Calculated properties

Measurements on BeO (P63mc) find a band gap of 10.6 eV.
Task: estimate the GW (G0W0@PBE) result for beta-beryllium monoxide.
Answer: theoretical direct band gap 9.836 eV

In experiments on CdTe (F-43m), the band gap is 1.5 eV (zinc blende).
Task: estimate the hybrid DFT (HSE06) result for zincblende cadmium(II) telluride [F-43m, no. 216].
Answer: theoretical direct band gap 1.455 eV

Task: estimate the HSE06@PBE result for In2SeS [R3m] (+1.12% shear strain between [1-100] and [0001]).
Answer: theoretical direct band gap 0.936 eV

Task: estimate the r2SCANh result for trigonal Hg2STe [P3m1, no. 156] (+2% (0001) biaxial strain, out-of-plane dimension fixed) (remark: doubtful: the k-mesh, or the interpolation on it, may be too coarse).
Answer: theoretical direct band gap 0.269 eV

Q: What does PBE0@PBE give for a sheet of tungsten(IV) selenide (WSe2)?
A: The theoretical direct band gap is 2.853 eV.

Task: estimate the optB88-vdW result for rhombohedral Cd2SeTe [R3m, no. 160] (remark: doubtful: the gap is so narrow that the bands may be crossed or inverted).
Answer: theoretical direct band gap 0.047 eV

Task: estimate the HSE06@PBE result for Ta3SbO10 [Pmm2].
Answer: theoretical direct band gap 3.473 eV

Q: What does DFT-LDA give for W3MoS6Se2 [Imm2] (-1% biaxial strain in the (010) plane)?
A: The theoretical direct band gap is 1.205 eV.

Q: What does DFT (PBE) give for orthorhombic PbSrZr2O6 [Amm2, no. 38] (using the BaSrZr2O6 cell parameters)?
A: The theoretical direct band gap is 3.628 eV.

Task: estimate the HSE06@PBE result for rhombohedral AgLiSb2F12 [R-3m, no. 166].
Answer: theoretical direct band gap 3.845 eV

Task: estimate the HSE06@PBE result for monoclinic Rb2GeS3 [C2/m, no. 12] ((001) plane strained biaxially by +1.5%).
Answer: theoretical direct band gap 3.424 eV

Task: estimate the DFT (PBE) result for trigonal NaPSeTe [P3m1, no. 156].
Answer: theoretical direct band gap 0.211 eV

Q: What does r2SCAN+D3(BJ) give for trigonal In3GaSe4 [P3m1, no. 156] (ε = +1% along [0001], all other strain components zero)?
A: The theoretical direct band gap is 0.786 eV.

Task: estimate the DFT (PBEsol) result for AlScN2 [P4/mmm].
Answer: theoretical direct band gap 0.642 eV

Q: What does PBE0@PBE give for Na3WN3 [Cc]?
A: The theoretical direct band gap is 3.507 eV.

Q: What does DFT (PBE) give for orthorhombic Sn2GeSiO8 [Cmm2, no. 35]?
A: The theoretical direct band gap is 1.710 eV.

As measured, unstrained SrTiO3 (cubic perovskite, Pm-3m) has a smallest direct gap of 3.77 eV (single crystal, 300 K, spectroscopic ellipsometry).
Q: What does DFT-LDA give for cubic SrTiO3 [Pm-3m] (-0.8% uniaxial strain along [110])?
A: The theoretical direct band gap is 2.128 eV.

Q: What does hybrid DFT (HSE06) give for trigonal TiSi2C3 [P3m1, no. 156] (-2.25% (0001) biaxial strain, out-of-plane dimension fixed)?
A: The theoretical direct band gap is 1.798 eV.

Q: What does HSEsol give for rhombohedral Al5P2As3 [R3m, no. 160]?
A: The theoretical direct band gap is 2.869 eV.

Measurements on AlAs (zincblende, F-43m) find a smallest direct gap of 2.95 eV (300 K).
Q: What does PBE0 give for wurtzite AlAs [P63mc]?
A: The theoretical direct band gap is 3.220 eV.

Task: estimate the DFT (r2SCAN) result for rhombohedral Ga2Al2BP5 [R3m, no. 160] (-3% [11-20] uniaxial strain).
Answer: theoretical direct band gap 0.879 eV

Task: estimate the LAK result for cubic Sr2PbSnO6 [Fm-3m, no. 225].
Answer: theoretical direct band gap 0.503 eV

Task: estimate the GW (G0W0@PBEsol) result for CaSrO4 [I422].
Answer: theoretical direct band gap 5.479 eV

Task: estimate the DFT (PBE) result for cubic LiLu4AlS8 [F-43m, no. 216] (using the LiLu4AlSe8 cell parameters).
Answer: theoretical direct band gap 1.375 eV

Q: What does revPBE give for SnPbSi2O8 [Imm2] (at 5 GPa)?
A: The theoretical direct band gap is 1.333 eV.

Q: What does HSE06@PBE give for orthorhombic KNa5S6 [Amm2, no. 38]?
A: The theoretical direct band gap is 2.879 eV.

Q: What does GW (G0W0@PBE) give for trigonal AlB3N4 [P3m1, no. 156] ((11-20) plane strained biaxially by +2%)?
A: The theoretical direct band gap is 6.145 eV.

Q: What does HSEsol give for HfZrO4 [Pc] (at 3 GPa)?
A: The theoretical direct band gap is 5.372 eV.

Q: What does DFT-LDA give for monoclinic HfZrS2Se2 [Cm, no. 8]?
A: The theoretical direct band gap is 0.345 eV.

Q: What does TASK give for CuPt-ordered GaAlAs2 [R3m]?
A: The theoretical direct band gap is 1.723 eV.

Q: What does LDA+SOC give for rhombohedral Cu3TeS3Cl [R3m, no. 160] ((0001) plane strained biaxially by -1.6%)?
A: The theoretical direct band gap is 0.727 eV.

Task: estimate the GW (G0W0@PBE) result for antifluorite Li2Se [Fm-3m].
Answer: theoretical direct band gap 5.089 eV